DFT results

Crystal	Symmetry	Case	Theory	Remark	Result	experiment
WZ aluminum arsenide	-	(0001) biaxial strain, ε∥ = +3%, ε⊥ = 0	PBE+D3(BJ)	-	lowest optical phonon frequency at Γ (imaginary shown as negative) 71.04 1/cm	-
HfO₂ (hafnia)	P3₂21	-	TPSS	-	calculated energy band gap 4.94 eV	HfO2 (P21/c): band gap = 5.9 eV
sulvanite Cu₃VS₄	-	-	DFT (PBE)	without LO-TO splitting	highest-frequency Γ mode without LO–TO splitting 436 1/cm	-
wurtzite MgTe	P63mc	+0.8% biaxial strain in the (11-20) plane	DFT-LDA	-	avg. in-plane stress (+ = tension) 0.403 GPa	-
NbTi₃O₈	C2/m	-	revPBE	doubtful	density of states within about 0.4 eV of the Fermi energy 0.368 states/eV per atom	-
Ga₂AlAs₃	I4̄m2	-	r2SCAN+D3(BJ)	-	volume 22.6 Å^3/atom	-
NaLaTi₂O₆ (sodium lanthanum titanate)	I4̄2m	(001)-plane biaxial strain: +1.2%	HSE06 hybrid DFT	-	calculated minimum direct band gap 3.518 eV	-
LaPt₄In	F4̄3m	(001)-plane biaxial strain: -0.5%	DFT (PBEsol)	-	volume 18.5 Å^3/atom	-
zinc-blende GaSb	F-43m	-	DFT-LDA	-	Vickers hardness predicted by an empirical model 5.057 GPa; aggregate compressional wave velocity VP 4.195 km s⁻¹; transverse elastic wave velocity in the polycrystal 2.419 km s⁻¹; elastic-constant Debye temperature TD 264.0 K	Knoop hardness = 448 kgf/mm² (zincblende, 300 K), longitudinal speed of sound = 4.26 km/s (298 K), transverse speed of sound = 2.52 km/s, Debye temperature = 266.1 K (zincblende, from elastic constants, referred to 0 K)
K₂MgHfO₄	C2/m	uniaxially strained by -1% along [001]	DFT (PBEsol)	-	total energy per atom referenced to zero strain 0.744 meV per atom; uniaxial tensile stress (negative in compression) -1.608 GPa	-
PbZrO₃ (PZO)	P4mm	-	DFT (PBEsol)	-	volume 14.4 Å^3/atom	PbZrO3 (Pbam): volume = 14.25 Å³/atom (300 K, diffraction)
W₆CdPbSe₆	P6̄	-	PET-OMat-S (machine-learned potential)	without LO-TO splitting	highest-frequency Γ mode without LO–TO splitting 229 1/cm	-
BePbAs2	R3m	-	r2SCAN+rVV10	-	total density of states (TDOS) at EF 0.085 states/eV per atom	-
ordered Hf₀.₅Zr₀.₅N	P6̄m2	(0001)-plane biaxial strain: -0.8%	DFT-LDA	-	density of states within about 0.2 eV of the Fermi energy 0.258 states/eV per atom; total energy per atom referenced to zero strain 3.166 meV per atom; avg. in-plane stress (+ = tension) -5.211 GPa	-
ordered SnZr₀.₅Ti₀.₅O₂S	I4mm	-	MACE-MPA-0 (machine-learned potential)	-	incompressibility 83 GPa	-
ScYN₂	P4/mmm	-	DFT (PBE)	-	formation energy -1.74 eV per atom	-